First-principles data

cubic Rb2NaRhF6 in Fm-3m; vdW-DF-cx; volume: 15 Å³ per atom; vs experimental value: volume 15.31 Å³/atom (diffraction)
MgO, -1.2% biaxial strain in the (001) plane; rigid-ion Morse (force field); volume: 9 Å³ per atom; vs experimental value: unstrained MgO (Fm-3m): volume 9.35 Å³/atom (300 K, diffraction)
NaPb in P4/mmm; rev-vdW-DF2; volume: 29 Å³ per atom; vs experimental value: NaPb (I41/acd): volume 31.04 Å³/atom (diffraction)
tetragonal AlBAs2 in P-4m2, at 4 GPa; PBEsol; volume: 17 Å³ per atom
rock salt HfC, -0.5% biaxial strain in the (110) plane; PET-OMat-S (machine-learned potential); volume: 12 Å³ per atom
tetragonal C3Si5 in P-4m2; GFN1-xTB (tight binding); volume: 13 Å³ per atom
HfAl3B8 in P6/mmm; PET-OMAD-S (machine-learned potential); volume: 9 Å³ per atom
In2PAs in P-4m2; PBE+D3; volume: 28 Å³ per atom
Na3As-type Li3P, +1% biaxial strain in the (11-20) plane; r2SCAN; volume: 15 Å³ per atom; vs experimental value: unstrained Li3P (P63/mmc): volume 14.63 Å³/atom (167 K, diffraction)
TaMo in Cmmm; LDA; volume: 16 Å³ per atom
tetragonal ordered AgBr0.5Cl0.5 in P4/mmm; PET-OMAD-S (machine-learned potential); volume: 22 Å³ per atom
matlockite-type BaFCl; PET-OMAD-S (machine-learned potential); volume: 23 Å³ per atom; vs experimental value: volume 23.25 Å³/atom (diffraction)
rutile-type IrO2; PET-OMAD-S (machine-learned potential); volume: 11 Å³ per atom; vs experimental value: volume 10.68 Å³/atom (diffraction)
TiTa2N3 in P-6m2; LDA; volume: 10 Å³ per atom
tetragonal K2PtBr4 in P4/mmm, -2% biaxial strain in the (001) plane; r2SCAN; volume: 33 Å³ per atom
ZnSe, at 4 GPa; Stillinger-Weber (force field); volume: 22 Å³ per atom; vs experimental value: ZnSe (F-43m) at ambient pressure: volume 22.55 Å³/atom (diffraction)
MgZnO2 in P3m1; PET-OMAD-S (machine-learned potential); volume: 12 Å³ per atom
HfTa2C3 in P-3m1; PBEsol; volume: 11 Å³ per atom
tetragonal ordered HgTe0.5Se0.5 in P-4m2; PBE+D3(BJ); volume: 32 Å³ per atom
trigonal In2GaN3 in P-3m1; PBEsol; volume: 12 Å³ per atom
hexagonal graphite (C); rev-vdW-DF2; volume: 9 Å³ per atom; vs experimental value: volume 8.82 Å³/atom (diffraction)
L12 ZrAl3 in Pm-3m; r2SCAN; volume: 17 Å³ per atom; vs experimental value: ZrAl3 (I4/mmm): volume 17.26 Å³/atom (diffraction)
trigonal GaBPSb in P3m1, at 1.5 GPa; r2SCAN; volume: 19 Å³ per atom
rhombohedral B6P in R-3m, +2.4% biaxial strain in the (0001) plane; PET-OMat-S (machine-learned potential); volume: 9 Å³ per atom